First-principles data

When B8N7P in Pm (+1.6% uniaxial strain along [010], other dimensions held) is calculated with GFN1-xTB (tight binding), the strain energy E_s is 3.801 meV/atom and the stress along the uniaxial loading direction (positive for tension) is 11.28 GPa.
When O3-sodium cobalt oxide (pressurized to 20 GPa) is calculated with DFT (PBE), the unit-cell parameter a is 2.840 Å, the cell length c is 14.81 Å, the calculated density is 5.486 g/cc, the average nearest-neighbor distance is 1.985 Å, the min. O–1NN distance is 1.906 Å and the distance from O to its farthest first-shell neighbor is 1.906 Å. Measurements on NaCoO2 (O3-type layered, R-3m) at ambient pressure find a = 2.886, c = 15.587 Å (300 K, hexagonal setting, synchrotron powder XRD).
We ran SevenNet-0 (machine-learned potential) on HfNbO4 in P21/c and found that its Debye temperature from elastic wave velocities is 416.1 K.
We ran SevenNet-l3i5 (machine-learned potential) on AlCu6Ge in Pmm2 (-2% (100) biaxial strain) and found that its atomic volume is 12.4 Å^3/atom.
When B7InN8 in Imm2 is calculated with PBE+D3(BJ), the D(E) averaged from about 0.4 eV below to about 0.4 eV above E_F is 0.045 states/eV per atom.
We ran r2SCAN meta-GGA on KAs4O6Br in P6/mmm (on the lattice of KAs4O6Cl) and found that its calculated lowest direct bandgap is 3.609 eV.
When Al2CoCu9 in P-3m1 (pressurized to 2.5 GPa) is calculated with DFT (PBEsol), the calculated band gap is 0.00 eV.
When ordered W0.25Mo0.75O3 in Pm is calculated with HSEsol, the calculated band gap is 2.50 eV.
We ran DFT (PBE) on Ni4RuW10 in P4_2/mnm and found that its net magnetization is 0.00 μ_B/atom.
When an atomically thin sheet of gallium monoselenide (GaSe) (lattice parameters set to GaTe values) is calculated with HSE06 hybrid DFT, the conduction band minimum below the vacuum level is 5.09 eV.
We ran SevenNet-0 (machine-learned potential) on CaO8Ti4 in R-3m and found that its atomic volume is 13.4 Å^3/atom.
When AuO6Pb2Ta in Fm-3m is calculated with DFT (PBE), the D(E) averaged from about 0.2 eV below to about 0.2 eV above E_F is 0.265 states/eV per atom.
We ran DFT (PBEsol) on a sheet of MoWS2Te2 (remark: doubtful) and found that its ionization energy is 4.48 eV.
When I2SSb2Se in P2_1/m (under uniaxial strain of -2.4% in the [001] direction) is calculated with r2SCAN meta-GGA (remark: doubtful), the directional harmonic mean hole mass ⟨1/m_h*⟩⁻¹ is 1.129 mₑ.
We ran DFT (PBE) on AgCl6CrCs2 in P-3m1 (under uniaxial strain of -1% in the [11-20] direction) and found that its maximum local spin moment is 2.865 μ_B, its strain energy E_s is 0.250 meV/atom and its stress along the uniaxial loading direction (positive for tension) is -0.181 GPa.
We ran r2SCAN meta-GGA on platinum (Pt) in Fm-3m and found that its bulk modulus B is 272 GPa. Experiment gives Pt (Fm-3m) a bulk modulus of 278.3 GPa (fcc).